Calculated properties

formula & symmetry & case & functional & remark & volume per atom [A^3/atom] & lab value \\
\hline
tetragonal cesium sodium yttrium chloride (Cs$_{2}$NaYCl$_{6}$) & P4/mmm & ordered, space group P4/mmm, 33% unlike pairs & LDA & - & 28.8 & Cs2NaYCl6 (Fm-3m): volume = 30.97 Å³/atom (diffraction) \\
Sn2S3Se & Cm & - & PBE+D3(BJ) & - & 23.3 & - \\
hexagonal HfN$_{2}$W & P$\bar{6}$m2 & - & MACE-MPA-0 (machine-learned potential) & - & 13.2 & - \\
tetragonal CdO$_{2}$Sn & P4/nmm & - & PET-OMat-S+D3(BJ) (machine-learned potential) & - & 16.0 & - \\
rock-salt scandium arsenide & Fm$\bar{3}$m & - & LDA & - & 19.2 & volume = 20.39 Å³/atom (diffraction) \\
In6Se7 & P21/m & at 1 GPa & r2SCAN & - & 25.8 & In6Se7 (P21) at ambient pressure: volume = 25.55 Å³/atom (diffraction) \\
HfNiSi2 & Pmm2 & - & PET-OMat-S (machine-learned potential) & - & 14.9 & - \\
monoclinic Hf$_{2}$O$_{8}$TiZr & Cm & (010)-plane biaxial strain: -1% & SevenNet-0 (machine-learned potential) & - & 13.6 & - \\
orthorhombic Co$_{3}$NiSi$_{8}$ & Pmmm & +2% [001] uniaxial strain & GFN1-xTB (tight binding) & - & 14.0 & - \\
rhombohedral B$_{3}$InSb$_{4}$ & R3m & - & LDA & - & 20.8 & - \\
trigonal CoIrRu & P3m1 & (0001)-plane biaxial strain: -1.5% & PBEsol & - & 12.5 & - \\
trigonal cuprous aluminate (CuAlO$_{2}$) & P3m1 & - & SevenNet-0 (machine-learned potential) & - & 11.3 & CuAlO2 (R-3m): volume = 10.04 Å³/atom (diffraction) \\
wurtzite cadmium selenide & P6$_{3}$mc & - & BLYP & - & 31.4 & volume = 28.05 Å³/atom (diffraction) \\
trigonal MoNb$_{3}$S$_{4}$Se$_{4}$ & P3m1 & - & PBE+D3(BJ) & - & 19.6 & - \\
tetragonal BaTiO3 & P4mm & +0.5% biaxial strain in the (100) plane & r2SCAN+SOC & - & 13.1 & unstrained BaTiO3 (P4mm): volume = 12.86 Å³/atom (diffraction) \\
tetragonal ordered ZnSe$_{0.5}$S$_{0.5}$ & P$\bar{4}$m2 & - & rev-vdW-DF2 & - & 21.7 & - \\
cubic diphosphorus trioxide (P$_{2}$O$_{3}$) & Fd$\bar{3}$m & - & r2SCAN+rVV10 & - & 16.2 & P2O3 (P21/m): volume = 16.60 Å³/atom (diffraction) \\
tetragonal LAO (LaAlO$_{3}$) & I4/mcm & (001)-plane biaxial strain: +1% & PET-MAD-S 1.6+D3(BJ) (machine-learned potential) & - & 10.8 & unstrained LaAlO3 (Pm-3m): volume = 11.08 Å³/atom (diffraction) \\
SmB5P & P4mm & - & SevenNet-0 (machine-learned potential) & - & 11.6 & - \\
tetragonal ordered Al$_{0.2}$Ga$_{0.8}$As & I$\bar{4}$ & - & PET-OMat-S+D3(BJ) (machine-learned potential) & - & 22.9 & - \\
SrSnTi2O6 & P4/mmm & - & MACE-MPA-0 (machine-learned potential) & - & 12.3 & - \\
orthorhombic Co$_{2}$ErPrSi$_{4}$ & Immm & - & PBE & - & 16.9 & - \\
hexagonal MoS$_{4}$V & P$\bar{6}$m2 & - & rev-vdW-DF2 & - & 17.4 & - \\
hexagonal GaInSe$_{3}$ & P6$_{3}$/mmc & - & r2SCAN & - & 24.9 & - \\
α-quartz germania & - & (10$\bar{1}$0)-plane biaxial strain: +1% & PET-OMat-S (machine-learned potential) & - & 14.6 & unstrained GeO2 (P3121): volume = 13.54 Å³/atom (298 K, diffraction) \\
tetragonal CuSi$_{2}$ & I4/mcm & - & r2SCAN & - & 13.6 & - \\
orthorhombic ordered Hf$_{0.5}$Ti$_{0.5}$O$_{2}$ & Pmmm & +0.75% [010] uniaxial strain & PET-OMat-S (machine-learned potential) & - & 11.8 & - \\
SnGe & P-3m1 & - & SCAN & - & 28.8 & - \\
hexagonal In$_{3}$Ni & P6$_{3}$/mmc & - & SevenNet-0 (machine-learned potential) & doubtful: it relaxed to a cell whose proportions differ from the given one's by over 8% & 23.9 & - \\
trigonal HfTa & P$\bar{3}$m1 & - & PBE+D3(BJ)-ATM+SOC & - & 19.9 & - \\
cubic Cd$_{3}$Fe$_{2}$Ge & Fd$\bar{3}$m & - & PBE & - & 17.3 & - \\
cubic copper (Cu) & Fm$\bar{3}$m & +0.8% [111] uniaxial strain & PBE & - & 11.9 & unstrained Cu (Fm-3m): volume = 11.58 Å³/atom (diffraction) \\